Simulation summary

## Au$_3$Ni$_5$ [I-4m2], spins ferromagnetic
r²SCAN results
volume per atom: 13 Å^3/atom

## GaB$_2$NP$_2$ [P3m1]
HSE06 results
remark: doubtful
electron effective mass: 0.25 m_e

## Al$_2$Ni [Pnma]
vdW-DF2 results
N(E) within ~0.4 eV of E$_F$: 0.259 states/eV per atom

## CO2-III [Cmce], +2.4% uniaxial strain along [100], other dimensions held
HSE06+D3 results
average nearest-neighbor distance ⟨d$_{NN}$⟩: 1.162 Å
shortest center-to-vertex distance in the C coordination polyhedron: 1.162 Å
longest C bond length in the first coordination shell: 1.162 Å

## cubic Mg$_2$Ge, +1% biaxial strain in the (111) plane
SevenNet-l3i5+D3(BJ) (machine-learned potential) results
elastic strain energy: 1.242 meV/atom
average in-plane stress (tensile positive): 0.924 GPa

## Ge6Si5C3 [Cm], +1% uniaxial strain along [001]
r²SCAN results
cell parameter a: 25.64 Å
b-axis length: 3.577 Å
c: 5.206 Å
density: 4.343 g/cc
average nearest-neighbor distance ⟨d$_{NN}$⟩: 2.072 Å
shortest center-to-vertex distance in the Si coordination polyhedron: 1.914 Å

## Sc$_2$Au [I4/mmm]
PBEsol results
θ$_D$ from the mean sound velocity: 234.1 K

## Ir$_3$Au [I4/mmm], on the lattice of Ir3Rh
r²SCAN results
N(E) within ~0.2 eV of E$_F$: 0.967 states/eV per atom

## Ag$_4$C$_4$N$_4$Te$_3$S [Pm], +4.5% biaxial strain in the (001) plane
HSE06 results
computed band gap: 2.7 eV

## NbSn2S5Se [P3m1], -1.5% uniaxial strain along [11-20]
rev-vdW-DF2 results
computed band gap: 0.0 eV

## La6MoO12 [R-3]
G0W0+BSE results
remark: doubtful
exciton binding energy (lowest direct state): 1.255 eV
lowest dipole-allowed exciton energy: 3.698 eV
refractive index n at 589 nm with electron-hole interaction: 2.097

## Bi$_2$OS$_2$ [P4/nmm], at 8 GPa
LDA results
computed minimum direct band gap: 0.680 eV
measured: Bi2OS2 (tetragonal layered, CeOBiS2 type, P4/nmm) at ambient pressure: band gap 0.99 eV (powder, diffuse reflectance)

## Fe2RhCo2NiGa2 [P-4m2]
PBEsol results
C13: 196.7 GPa
C33: 215.8 GPa
C44: 127.8 GPa
maximum local spin moment: 2.884 μ_B
Poisson's ratio (Hill): 0.384
longitudinal wave velocity of the polycrystalline aggregate: 5.366 km s⁻¹

## Li$_2$HgSiSe$_4$ [C2]
PBEsol results
volume per atom: 24 Å^3/atom

## TiVCrN$_3$ [P3m1]
MACE-MPA-0 (machine-learned potential) results
G$_{Hill}$: 108.5 GPa
Hill-averaged Young's modulus: 283.5 GPa
C11: 371.0 GPa
C12: 162.3 GPa
C13: 188.1 GPa
C33: 380.7 GPa

## TlSbF4 [C2]
mBJ results
remark: doubtful
hole effective mass (harmonic mean over directions): 1.931 m_e

## Ca$_2$Ni$_6$Cu$_3$Ag [Imm2], -0.75% uniaxial strain along [001]
r²SCAN results
volume per atom: 14 Å^3/atom

## CdGeGa2O5 [P3m1]
HSE06 results
computed band gap: 1.5 eV

## RuCoAg2Al6 [P3m1]
LDA results
N(E) within ~0.2 eV of E$_F$: 0.348 states/eV per atom

## Au$_2$Ag$_2$In [C2/c]
optB86b-vdW results
remark: doubtful: it includes the strain energy of another functional's geometry
ΔH$_f$: -0.1 eV per atom

## ZnGeF$_6$ [P-31c]
HSEsol results
computed band gap: 6.9 eV

## C4H5N3O2 [P1], +1% uniaxial strain along [010]
r2SCAN+D3(BJ) results
remark: doubtful
electron effective mass: 3.27 m_e

## MoNbSe2Te2 [P3m1]
r2SCAN+rVV10 results
volume per atom: 24 Å^3/atom

## Cr$_6$InP [Pm-3], on the lattice of Cr6AlP
HSE06 results
compression modulus: 316 GPa

## Ni$_3$Sn$_2$In [Cmcm]
vdW-DF2 results
N(E) within ~0.4 eV of E$_F$: 0.509 states/eV per atom

## Hf$_2$NbVO$_8$F$_2$ [Cm], at 2 GPa
r²SCAN results
volume per atom: 14 Å^3/atom

## MnCoGe [P6$_3$/mmc], -1.5% uniaxial strain along [11-20]
HISS results
net spin moment: 1.5 μB/atom
measured: unstrained MnCoGe (P63/mmc): net moment 0.927 μB/atom

## La$_{18}$Ir$_3$CoNi$_2$ [P-1]
r²SCAN results
computed band gap: 0.0 eV

## CdSnZn2Te4 [Aem2]
r²SCAN results
remark: doubtful: it includes the strain energy of another functional's geometry
energy relative to the I-4 ordering: 3.099 meV/atom

## Pb2MnWO6 [Fm-3m]
r²SCAN results
volume per atom: 13 Å^3/atom

## Cr$_5$Ge$_3$C [P6$_3$/mcm], -3.6% uniaxial strain along [0001]
PBEsol+DMFT results
maximum long-time d-shell magnetic moment in the paramagnetic phase: 0.550 μ_B
max. instantaneous d moment: 1.994 μ_B
quasiparticle mass renormalization: 1.504

## MgB$_2$S$_4$ [I4/m]
HSE06 results
volume per atom: 17 Å^3/atom